Calculated properties

r²SCAN+D4 gives MgCd4SSe4 (#44) a hole eff. mass (directional harmonic avg.) of 0.356 m0.
r2SCAN predicts that PbSiGe6 (#82) has a DOS near EF (about ±0.2 eV) of 0.010 states/eV per atom.
PBEsol predicts that ordered HgS0.75Se0.25 (#156) has a cell volume per atom of 26 Å3/atom.
r²SCAN+rVV10 predicts that PtMnSe4 (#10) (remark: not the ground state) has a ρ of 7.387 g/cm^3, an average nearest-neighbor distance of 2.506 Å, a unit-cell parameter a of 5.506 Å, a lattice parameter b of 3.663 Å, a unit-cell edge length c of 6.308 Å and a conventional unit cell angle β of 90.45 degrees.
r²SCAN+D3(BJ) predicts that Au2BrI (P-421m) (-0.5% uniaxial strain along [110]) has a cell volume per atom of 30 Å3/atom.
HSE06 gives lithium tetraselenophosphate (#31) (at 1.5 GPa) a calculated Eg (direct) of 3.007 eV.
HSE06 predicts that MgBiO3 (R-3) (+2% biaxial strain in the (10-10) plane, other dimensions held) has a calculated energy gap of 1.8 eV.
r²SCAN+SOC predicts that KAuS (#62) has a cell volume per atom of 31 Å3/atom. Experimentally, KAuS (Cmcm) has a volume of 26.89 Å³/atom (diffraction).
TPSSh predicts that InAl5N6 (#156) has a calculated energy gap of 2.1 eV.
LDA predicts that YSbO4 (Cmmm) has a lowest optical phonon frequency at Γ (imaginary shown as negative) of 90.94 1/cm.
r2SCAN gives Ru4Al3Ge (P4/mmm) a compression modulus of 225 GPa.
HSE06 gives Cu5Si (R32) an E_form of -0.1 eV/atom.